Simulation summary

formula & symmetry & system & theory & remark & result & experimental value \\
\hline
BaTiO3 & Amm2 & - & DFT (PBEsol) & without LO-TO splitting & top zone-centre optical mode 520 1/cm & highest zone-centre phonon = 532 cm⁻¹ (Raman scattering) \\
Ta₂CSi & R-3m & - & DFT (PBE) & - & mean atomic volume 14.2 A^3/atom & - \\
magnesia & - & at 4.5 gigapascals & r2SCAN meta-GGA & - & hole eff. mass (directional harmonic avg.) 0.897 m_0; m.p. 3521 K & MgO (Fm-3m) at ambient pressure: melting point = 2825 °C (approximate) \\
PbSn & R-3m & - & PW91 & - & density of states within about 0.2 eV of the Fermi energy 0.540 states/eV per atom; Fermi-surface average of v_F 12.62 10⁵ m/s & - \\
Mo₄S₅SeTe₂ & P3m1 & at 2 gigapascals & PBE+D3(BJ) & - & mean atomic volume 18.4 A^3/atom & - \\
Ni5Al3 & Cmmm & - & MACE-MPA-0 (machine-learned potential) & - & mean atomic volume 11.7 A^3/atom & - \\
NbVO₅ & Cm & at 16 gigapascals & DFT (PBE) & - & theoretical band gap 1.52 eV & - \\
chalcopyrite CuGaS2 & I-42d & started as Cc & r2SCAN meta-GGA & - & structural energy difference relative to the I-42d form 0.000 meV/atom & - \\
Ti₂TaWN₄ & P3m1 & +1.5% (0001) biaxial strain & DFT (PBEsol) & - & mean atomic volume 10.2 A^3/atom & - \\
PdAu₂Cu & P3m1 & at 8 gigapascals & DFT (PBEsol) & doubtful & Fermi-surface average of v_F 8.000 10⁵ m/s & - \\
Al₂B₃N₂P₃ & Cm & +3% [010] uniaxial strain & DFT-LDA & - & maximum first-shell bond length around nitrogen 1.914 Å; average strain perpendicular to the loading direction -0.531 % & - \\
Na2Li3F5 & I4/mmm & +3% biaxial strain in the (001) plane & DFT (PBE) & - & E(ε) − E(0) 5.529 meV/atom; average in-plane normal stress (+ tensile, − compressive) 2.574 GPa & - \\
Tl3ClBr2 & P-6m2 & - & MACE-MPA-0 (machine-learned potential) & without LO-TO splitting & top zone-centre optical mode 165 1/cm & - \\
KNiZr2F11 & P-1 & - & PBE+U & - & magnetic moment 0.13 μB/atom & - \\
KInSe₂ & I-42d & - & DFT (PBEsol) & - & density 4.062 g/cm^3; ⟨d_NN⟩ 2.748 Å; length of lattice vector a 7.509 Å; lattice constant c 9.043 Å; ⟨d_NN⟩ (K site, 4-fold coordination) 3.239 Å & - \\
Li₂TaNbO₆ & R-3 & -0.75% [0001] uniaxial strain & DFT (PBE) & - & mean atomic volume 10.8 A^3/atom & - \\
Na3PS2Se2 & Fmm2 & - & DFT (PBEsol) & - & length of lattice vector a 9.578 Å; unit cell dimension b 10.41 Å; lattice constant c 7.170 Å; density 2.993 g/cm^3; ⟨d_NN⟩ 2.386 Å & - \\
Rb2PtI6 & Fm-3m & +3% biaxial strain in the (001) plane & r2SCAN meta-GGA & - & mean atomic volume 41.8 A^3/atom & unstrained Rb2PtI6 (Fm-3m): volume = 39.20 Å³/atom (diffraction) \\
SnO2 & C2 & - & MACE-MPA-0 (machine-learned potential) & - & mean atomic volume 27.7 A^3/atom & SnO2 (P42/mnm): volume = 11.97 Å³/atom (diffraction) \\
Y2CoZn4Pb4 & Pmm2 & +2% biaxial strain in the (010) plane, other dimensions held & DFT-LDA & - & density of states within about 0.4 eV of the Fermi energy 0.526 states/eV per atom & - \\
CdHgZn₂S₄ & P3m1 & ordering with P3m1 symmetry, 30% of pairs unlike & DFT (PBE) & - & hole eff. mass (directional harmonic avg.) 0.431 m_0 & - \\
lithium indium ditelluride & P3m1 & - & HSE06 hybrid DFT & - & theoretical direct band gap 0.525 eV & LiInTe2 (tetragonal, I-42d): band gap = 1.5 eV (direct) \\
HfTiZr₂O₈ & C222 & - & r2SCAN meta-GGA & doubtful: it includes the strain energy of another functional's geometry & ΔE_f -3.60 eV per atom & - \\
NbZr4N5 & Immm & - & DFT (PBE) & - & theoretical band gap 0.00 eV & - \\
wurtzite InN & P63mc & - & HSE06 hybrid DFT & - & theoretical direct band gap 0.545 eV & band gap = 0.7 eV (wurtzite, 298 K, approximate) \\
MgScAlO₄ & R3m & - & PET-OMAD-S (machine-learned potential) & without LO-TO splitting & top zone-centre optical mode 706 1/cm & MgScAlO4 (alloy, R-3m): highest zone-centre phonon = 840 cm⁻¹ (polarised Raman scattering) \\
AgCuBr2 & R3m & - & DFT (PBE) & - & effective mass of electrons 0.14 m_0 & - \\
Co₂NiSi₆ & P-3m1 & at 16 gigapascals & TPSS & - & density of states within about 0.2 eV of the Fermi energy 0.201 states/eV per atom & - \\
germanium oxide & Pccn & - & r2SCAN meta-GGA & - & mean atomic volume 16.1 A^3/atom & GeO2 (P42/mnm): volume = 9.21 Å³/atom (diffraction) \\
Ba₄Y₂ScAlSe₁₀ & Cm & - & r2SCAN meta-GGA & - & density 4.947 g/cm^3; ⟨d_NN⟩ 2.774 Å; length of lattice vector a 18.26 Å; unit cell dimension b 4.278 Å; lattice constant c 13.66 Å; interaxial angle β in the conventional cell 91.77 ° & - \\
NiAs-type titanium(II) sulfide & - & +2.25% (0001) biaxial strain & DFT-LDA & - & theoretical band gap 0.00 eV & - \\
Pb₆SeTe₅ & P-3m1 & uniaxial ε_[11-20] = +2%, ε_⊥ = 0 & GFN1-xTB (tight binding) & - & E(ε) − E(0) 5.925 meV/atom; applied uniaxial stress (σ > 0 for tension) 3.177 GPa & - \\